First-principles data

germanium diselenide (space group P3_121, #152)
functional: GGA-PBEsol
highest zone-centre vibration of the computed cell: 277.4 cm⁻¹

Mg5CdZn4Sn2 (space group I4/mmm, #139), under biaxial strain of +0.8% in the (001) plane
functional: GGA-PBEsol
remark: without LO-TO splitting
highest zone-center phonon: 239 cm⁻¹

Al5N2As3 (space group R3m, #160)
functional: BEEF-vdW
density of states within about 0.2 eV of the Fermi level: 0.087 states/eV per atom

CaIn2P2 (space group R-3m)
functional: GGA-PBEsol
lowest optical phonon at the zone centre (negative if imaginary): 63.69 cm⁻¹
mean lattice thermal conductivity at 300 K: 6.785 W/(m K)
lattice thermal conductivity across the c axis at 300 K: 6.930 W/(m K)
lattice thermal conductivity along the c axis at 300 K: 6.495 W/(m K)
mean lattice thermal conductivity at 300 K with a single isotope of each element: 6.805 W/(m K)

TiPt2Se4Te2 (space group P-3m1, #164), +2% [11-20] uniaxial strain
functional: HSE06+D3(BJ)
magnetic moment: 0.04 μB per atom

Sr2ScPO6 (space group Fm-3m)
functional: r2SCAN meta-GGA
formation energy: -3.12 eV per atom

V3B4 (space group Immm, #71)
functional: AM05
remark: doubtful: it includes the strain energy of another functional's geometry
formation energy: -0.90 eV per atom
expt.: formation enthalpy -486.6 kJ/mol (298 K)

MnCoB (space group Ima2)
functional: HSE06 hybrid DFT
density of states within about 0.4 eV of the Fermi level: 0.208 states/eV per atom
spin polarisation near the Fermi level: 10.35 %
highest zone-centre vibration of the computed cell: 577.5 cm⁻¹
largest spin moment on one atom: 3.510 μB

V4AgAlC2 (space group P-6m2, #187)
functional: GGA-PBEsol
volume: 12.0 Å³ per atom

BiSbTe3 (space group P2/m), at 0.5 GPa
functional: optB88-vdW
remark: without LO-TO splitting
highest zone-center phonon: 149 cm⁻¹
expt.: BiSbTe3 (alloy, R-3m) at ambient pressure: highest zone-centre phonon 155.5 cm⁻¹ (Raman)

InAl6N7 (space group R3m, #160), -0.5% [0001] uniaxial strain
functional: r²SCAN+D3(BJ)
volume: 11.0 Å³ per atom

CsScGeBr6 (space group P312)
functional: r2SCAN meta-GGA
remark: without LO-TO splitting
highest zone-center phonon: 253 cm⁻¹

Nb2CoSi2 (space group Immm)
functional: r2SCAN meta-GGA
density of states within about 0.2 eV of the Fermi level: 0.599 states/eV per atom
Drude plasma energy (mean over directions): 3.661 eV
resistivity times mean free path, ρλ (mean over directions): 13.34 10⁻¹⁶ Ω m²

ZnInAlS4 (space group I-4, #82)
functional: r²SCAN+D3(BJ)-ATM
mean electronic relative permittivity: 5.101
long-wavelength refractive index (mean over directions): 2.259
birefringence (extraordinary less ordinary index): -0.013

Cs5AgCl4 (space group I4/mmm), +0.8% uniaxial strain along [001]
functional: r²SCAN+SOC
volume: 45.1 Å³ per atom

Sr2CdSb2 (space group Cmc2_1, #36)
functional: HSE06 hybrid DFT
lattice constant a: 4.769 Å
lattice constant b: 17.94 Å
lattice constant c: 7.967 Å
density: 5.176 g/cm³
mean distance to the nearest neighbour: 3.068 Å
shortest distance from Sb to its first shell of neighbours: 2.871 Å

VNb2TaC4 (space group Pmm2, #25)
functional: GGA-PBEsol
formation energy: -0.58 eV per atom

FeB-type hafnium monosilicide
functional: PET-OMAD-S (machine-learned potential)
shear modulus (Hill average): 84.92 GPa
Young's modulus (Hill average): 212.8 GPa
Poisson's ratio (Hill average): 0.253
longitudinal speed of sound in a polycrystal: 5.007 km/s
transverse speed of sound in a polycrystal: 2.878 km/s
elastic Debye temperature: 372.1 K

LaIrNi (space group P-6m2, #187)
functional: GAM
theoretical band gap: 0.00 eV

Ag2HgSnSe2Te2 (space group Fmm2, #42)
functional: r2SCAN meta-GGA
lowest optical phonon at the zone centre (negative if imaginary): 10.97 cm⁻¹
mean lattice thermal conductivity at 300 K: 0.435 W/(m K)
mean lattice thermal conductivity at 300 K with a single isotope of each element: 0.436 W/(m K)

KZn2BO3Cl2 (space group R32)
functional: HSE06 hybrid DFT
theoretical band gap: 5.52 eV
expt.: optical gap 6.39 eV (UV absorption)

CuAu-I-type MnPd, -0.75% [110] uniaxial strain
functional: PET-OMat-S (machine-learned potential)
volume: 15.2 Å³ per atom
expt.: unstrained MnPd (P4/mmm): volume 14.84 Å³/atom (diffraction)

MgBeSn2As4 (space group I-4, #82)
functional: GGA-PBEsol
electron effective mass: 0.06 electron masses

Nb4AuAlC2 (space group P-6m2, #187)
functional: PBEsol+DMFT
theoretical band gap: 0.00 eV

Cd3Al2Te6 (space group R3)
functional: MACE-MPA-0 (machine-learned potential)
volume: 36.0 Å³ per atom

Cs2NaRhCl6 (space group Fm-3m, #225)
functional: TM
electron effective mass: 0.75 electron masses

NbFeIr6 (space group P-6m2, #187)
functional: PET-OMat-S (machine-learned potential)
remark: not the ground state
formation energy: -0.29 eV per atom

Cu4ZnAl (space group C2/m, #12), biaxially strained by +1.5% in the (100) plane, cell otherwise fixed
functional: HSE06 hybrid DFT
theoretical band gap: 0.00 eV

CaGa2SiN4 (space group I-42m, #121)
functional: PET-MAD-S 1.6 (machine-learned potential)
lowest optical phonon at the zone centre (negative if imaginary): 204.7 cm⁻¹
mean lattice thermal conductivity at 300 K: 27.48 W/(m K)
lattice thermal conductivity across the c axis at 300 K: 29.88 W/(m K)
lattice thermal conductivity along the c axis at 300 K: 22.67 W/(m K)
mean lattice thermal conductivity at 300 K with a single isotope of each element: 28.20 W/(m K)

CsKCd2As2 (space group P-3m1)
functional: PET-OMat-S+D3(BJ) (machine-learned potential)
volume: 32.0 Å³ per atom

magnesium metasilicate (space group R32, #155)
functional: TASK
hole mass (harmonic mean over directions): 2.960 m_e

gamma-copper(I) iodide, under an applied pressure of 2 GPa
functional: PET-OMAD-S (machine-learned potential)
volume: 25.5 Å³ per atom
expt.: CuI (F-43m) at ambient pressure: volume 29.08 Å³/atom (diffraction)